DFT results

Calculations on Ca4Pt2FeNiN2 (I4/mmm) with EV93 yield a total magnetic moment per atom of 0.19 μ_B/atom.
Calculations on ZnVF<sub>6</sub> (R-3m) with r2SCAN yield a total magnetic moment per atom of 0.12 μ_B/atom.
Calculations on Re2SSeTe2 (R3m, rhombohedral) with r2SCAN+rVV10 yield a total magnetic moment per atom of 0.31 μ_B/atom.
With HISS, we obtain for ordered Mo<sub>0.75</sub>W<sub>0.25</sub>O<sub>2</sub> (Pm-3m) (remark: doubtful: the cells may be in different spin or electronic states, so their differences needn't come from the stated change) a total magnetic moment per atom of 0.33 μ_B/atom.
Calculations on Ni3Zn (P4/mmm) with HSE06 yield a total magnetic moment per atom of 0.45 μ_B/atom.
Calculations on Mg<sub>2</sub>VO<sub>3</sub> (Immm) with WC yield a total magnetic moment per atom of 0.00 μ_B/atom.
Calculations on FeCoPt<sub>2</sub>Ni<sub>4</sub> (C222) with r2SCAN yield a total magnetic moment per atom of 1.14 μ_B/atom.
With PBEsol, we obtain for RbFeSe<sub>2</sub> (C2/c) a total magnetic moment per atom of 0.00 μ_B/atom.
Calculations on MnRu (P4/mmm) with WC yield a total magnetic moment per atom of 0.00 μ_B/atom.
With r2SCAN, we obtain for Ag2MnPbSe4 (I-42m) a total magnetic moment per atom of 0.50 μ_B/atom.
With rev-vdW-DF2, we obtain for FeNiP (P4/nmm) a total magnetic moment per atom of 0.31 μ_B/atom.
Calculations on V<sub>2</sub>Pd<sub>5</sub>Pt (I4/mmm) with LDA (remark: not the ground state) yield a total magnetic moment per atom of 0.29 μ_B/atom.
Calculations on MnFeO<sub>3</sub> (R3) with WC yield a total magnetic moment per atom of 0.70 μ_B/atom.
Calculations on Nd<sub>2</sub>O<sub>3</sub> (C2/m) with PBEsol yield a total magnetic moment per atom of 0.00 μ_B/atom.
Calculations on PbFe<sub>2</sub>I<sub>6</sub> (C2/m) (same cell size and shape as PbMn<sub>2</sub>I<sub>6</sub>) with r2SCAN+rVV10 yield a total magnetic moment per atom of 0.89 μ_B/atom.
With PBEsol+SOC, we obtain for Ni<sub>3</sub>N (P-6m2) (same cell size and shape as Mn<sub>3</sub>N) a total magnetic moment per atom of 0.13 μ_B/atom.
With r2SCAN+rVV10, we obtain for AcCuSeO<sub>6</sub> (P312) a total magnetic moment per atom of 0.22 μ_B/atom.
Calculations on YbCo<sub>2</sub> (I4<sub>1</sub>/amd) with HSE06 yield a total magnetic moment per atom of 0.96 μ_B/atom.
Calculations on La2Ni2O3N (Fmmm) with GAM yield a total magnetic moment per atom of 0.13 μ_B/atom.
With r2SCAN, we obtain for V<sub>3</sub>MoS<sub>5</sub>Se<sub>3</sub> (P3m1) a total magnetic moment per atom of 0.24 μ_B/atom.
Calculations on GdHAt<sub>2</sub> (P6<sub>3</sub>/mmc) with HSE06+D3(BJ) yield a total magnetic moment per atom of 1.75 μ_B/atom.
With HSE06, we obtain for Fe<sub>2</sub>Pd (Cmmm) a total magnetic moment per atom of 2.23 μ_B/atom.
With vdW-DF-C09, we obtain for BaIr2Co (R3m) a total magnetic moment per atom of 0.50 μ_B/atom.
When Fe2NiSi (F-43m) is measured, the saturation moment per atom is 1.025 μB (inverse Heusler, Hg2CuTi type, SQUID magnetometry). With PBEsol, we obtain for inverse Heusler Fe<sub>2</sub>NiSi a total magnetic moment per atom of 1.13 μ_B/atom.